Simulation summary

With r²SCAN, we obtain for Hf₂Mo₂N (space group Pmmm) a net magnetic moment μ of 0.0 Bohr magnetons per atom.
With r2SCAN+rVV10, we obtain for Ag5S3 (space group P21/m) a ΔEf of -0.1 eV/atom.
With r²SCAN, we obtain for Sc₄MoN₄ (space group P4mm) a density of 5.15 g/cm3, a formation energy ΔEcp relative to the most competing phases of 47 meV/atom, a crystal binding energy relative to isolated atoms of 6.43 eV/atom and a DOS at the Fermi level of 0.08 per eV per atom.
With r²SCAN, we obtain for CaSc₂Ni (space group Pmc2₁) a largest local moment of 0.07 μ_B, a μ_0M_s of 0.01 T and a spin polarization ratio at the Fermi energy (absolute value) of 3 %.
With HSE06, we obtain for RuV₂O₅ (space group P2/c) (remark: the magnetic order is undecided) a largest local moment of 1.48 μ_B, a μ_0M_s of 0.42 T and a ferromagnetic stabilization energy relative to the lowest competing magnetic order of 0.0 meV per magnetic atom.
With HSE06, we obtain for BaSr2MnPHF4 (space group R3m) a theoretical band gap of 2.7 eV.
Calculations on AlGe₅ (space group Imm2) with r²SCAN yield a density of 4.65 g/cm3, a formation energy ΔEcp relative to the most competing phases of 68 meV/atom, a crystal binding energy relative to isolated atoms of 3.76 eV/atom and a DOS at the Fermi level of 0.26 per eV per atom.
Calculations on MgAlSb (space group R-3) with r2SCAN+rVV10 yield a net magnetic moment μ of 0.0 Bohr magnetons per atom.
Calculations on Ca₃GeS₅ (space group Pnma) with r²SCAN yield a density of 2.82 g/cm3 and a crystal binding energy relative to isolated atoms of 4.45 eV/atom.
With r²SCAN, we obtain for Na₃AlF₆ (space group P2₁/c) a bulk elastic modulus of 58 GPa.
Calculations on Sr₈Mo₆O₂₁ (space group P1) with r²SCAN yield a bulk elastic modulus of 145 GPa.
Calculations on MoH₂F₈ (space group P1) with r²SCAN yield an average volume per atom of 14 Å3/atom.
Calculations on WO3 (space group P31c) with HSE06, on r2SCAN+rVV10's cells yield a HSE06 energy gap variation ΔEg upon 1% in-plane stretching of -171 meV.
Experimentally, Ca2SnS4 (orthorhombic, Pnma) has a density of 2.9256 g/cm³ (calculated from X-ray cell). Calculations on Ca₂SnS₄ (space group P2₁/m) with r2SCAN+rVV10 yield a density of 3.37 g/cm3, a formation energy ΔEcp relative to the most competing phases of 239 meV/atom and a crystal binding energy relative to isolated atoms of 4.29 eV/atom.
Measurements on CaFeO3 (Pnma) find an ordered moment of 3.5 μB (for Fe, the larger of two Fe moments, in a spiral model, at 15 K, by neutron diffraction, on a powder). With r2SCAN+U, we obtain for CaFeO3 (space group Pnma) a largest local moment of 3.65 μ_B, a μ_0M_s of 0.87 T, a spin polarization ratio at the Fermi energy (absolute value) of 100 % and a ferromagnetic stabilization energy relative to the lowest competing magnetic order of 14 meV per magnetic atom.
With r²SCAN, we obtain for CrRuP (space group Pnma) a ΔEf of -0.6 eV/atom.
Calculations on CaNb₂S₆ (space group P-1) with r²SCAN yield a largest local moment of 0.29 μ_B, a μ_0M_s of 0.00 T, a spin polarization ratio at the Fermi energy (absolute value) of 0.00 % and a ferromagnetic stabilization energy relative to the lowest competing magnetic order of -9 meV per magnetic atom.
With r²SCAN, we obtain for Sr2ErRuO6 (space group P21/c) a shear modulus of elasticity of 76 GPa and a Young's modulus E of 197 GPa.
Calculations on CoSnWO₆ (space group P-31c) with r2SCAN+U+rVV10 yield a net magnetic moment μ of 0.0 Bohr magnetons per atom.
Calculations on Al3RhO6 (space group R3) with HSE06 yield a theoretical band gap of 4.4 eV.
With r2SCAN+rVV10, we obtain for Bi₂IrTe₅ (space group C2/m) a ΔEf of -0.2 eV/atom.
Calculations on InGaBiSb (space group R3m) with r2SCAN+rVV10 yield a shear modulus of elasticity of 22 GPa and a Young's modulus E of 57 GPa.
Calculations on LiV₂C₂₁S₄ (space group P1) with r²SCAN yield a density of 2.54 g/cm3, a formation energy ΔEcp relative to the most competing phases of 29 meV/atom, a crystal binding energy relative to isolated atoms of 6.80 eV/atom and a DOS at the Fermi level of 0.07 per eV per atom.
Calculations on Mg2CrO4 (space group Fd-3m) with r²SCAN yield a ΔEf of -2.6 eV/atom.